DFT results

| compound | symmetry | case | functional | remark | result | observed |
|---|---|---|---|---|---|---|
| Ag$_{4}$TiS$_{4}$ | I$\bar{4}$2m, #121 | - | PBEsol+DMFT | - | calculated E$_{gap}$ 1.3 eV | - |
| Ag2CdSiSe4 | I-42m | +1% uniaxial strain along [001] | DFT-LDA | - | lowest zone-center optical phonon frequency (negative if imaginary) 17.59 1/cm | - |
| Ba2Ta2O7 | Imma | - | GGA-PBEsol | without LO-TO splitting | highest-frequency Γ mode without LO–TO splitting 839 1/cm | - |
| YSF | Pnma, #62 | (001) biaxial strain, ε$_{∥}$ = -3%, ε$_{⊥}$ = 0 | HSE | - | calculated E$_{gap}$ 4.0 eV | - |
| RhNiCu$_{6}$ | P4/mmm, #123 | - | HISS | - | density of states N(E) averaged over approximately E$_{F}$ ± 0.2 eV 0.316 states/eV per atom | - |
| Ta$_{3}$AlC$_{2}$ | P6$_{3}$/mmc, #194 | - | AM05 | - | calculated E$_{gap}$ 0.0 eV | - |
| cinnabar HgTe | - | +1.2% shear, axes [11$\bar{2}$0] and [0001] | r²SCAN | without LO-TO splitting | highest-frequency Γ mode without LO–TO splitting 177 1/cm | HgTe (zinc blende, F-43m): highest zone-centre phonon 116 cm⁻¹ (film, 1.5 K, resonant Raman scattering) |
| BaHgAsH | P4/nmm, #129 | (001) biaxial strain, ε = -1.5% | HSE03 | - | density of states N(E) averaged over approximately E$_{F}$ ± 0.2 eV 0.064 states/eV per atom; energy relative to the unstrained structure 2.310 meV/atom; average in-plane normal stress (+ tensile, − compressive) -1.097 GPa | - |
| SO$_{2}$ | Aea2, #41 | pressurized to 2 GPa | PBE0-1/3 | - | calculated smallest valence-to-conduction band gap at the same k-point 6.564 eV | - |
| Ru$_{7}$Pt | Fmm2, #42 | - | GGA-PBEsol | - | room-temperature resistivity 11 μΩ·cm | - |
| Y3N2 | R-3m | - | r²SCAN+D3(BJ) | - | formation energy -1.6 eV/atom | - |
| HfW$_{2}$VC$_{4}$ | P4/mmm, #123 | - | PET-MAD-S 1.6 (machine-learned potential) | - | lowest zone-center optical phonon frequency (negative if imaginary) -150.6 1/cm | - |
| Hg$_{3}$Se$_{2}$Te | P3m1, #156 | - | Stillinger-Weber (force field) | - | G$_{VRH}$ 16.52 GPa; polycrystalline Young's modulus (Hill) 44.40 GPa; C11 69.67 GPa; C12 37.33 GPa; C13 34.39 GPa; C33 75.52 GPa | - |
| V$_{2}$CSb | P6$_{3}$/mmc, #194 | - | mBEEF | - | formation energy -0.3 eV/atom | - |
| Hf$_{2}$NbC$_{2}$N | I4mm, #107 | using the Hf$_{2}$ZrC$_{2}$N cell parameters | HSE | - | calculated E$_{gap}$ 0.0 eV | - |
| SrCa3Zn2 | P4mm | - | BLYP | - | density of states N(E) averaged over approximately E$_{F}$ ± 0.2 eV 0.739 states/eV per atom; G$_{VRH}$ 15.43 GPa; polycrystalline Young's modulus (Hill) 38.99 GPa; C11 49.75 GPa; C12 14.93 GPa; C13 19.77 GPa | - |
| Al$_{3}$B$_{2}$NAs$_{4}$ | R3m, #160 | using the Ga$_{3}$B$_{2}$NAs$_{4}$ cell parameters | MACE-MPA-0 (machine-learned potential) | without LO-TO splitting | highest-frequency Γ mode without LO–TO splitting 639 1/cm | - |
| ScPtLi$_{2}$ | P4/mmm, #123 | pressurized to 10 GPa | GGA-PBEsol | - | lowest zone-center optical phonon frequency (negative if imaginary) 114.0 1/cm | - |
| CuVN2 | R-3m | - | GGA-PBEsol | - | ρ$_{0λ}$ within the basal plane 20.72 10⁻¹⁶ Ω m²; out-of-plane (c-axis) ρλ product 16.09 10⁻¹⁶ Ω m² | - |
| L10 NiFe | P4/mmm, #123 | - | LAK | - | magnetic moment per atom 1.8 μB/atom | Fe0.5Ni0.5 (alloy, Fm-3m): saturation moment per atom 1.65 μB (magnetisation) |
| TaTiCo6 | P4/mmm | - | r²SCAN+rVV10 | doubtful: the average over energy may be far from the value at the Fermi level itself, and can even change the other way | density of states N(E) averaged over approximately E$_{F}$ ± 0.2 eV 0.808 states/eV per atom | - |
| Au$_{3}$NbSe$_{2}$Te$_{2}$ | Cmm2, #35 | - | PET-OMAD-S (machine-learned potential) | - | cell volume per atom 29 Å³ per atom | - |
| Hf$_{2}$RuRh | P4/mmm, #123 | - | DFT-LDA | - | cell volume per atom 16 Å³ per atom | - |
| V$_{4}$PdSi$_{5}$ | P4/mmm, #123 | - | PET-MAD-S 1.6 (machine-learned potential) | doubtful: the cell is unstable against strain in DFT | C44 36.42 GPa; Poisson's ratio (Hill) 0.400 | - |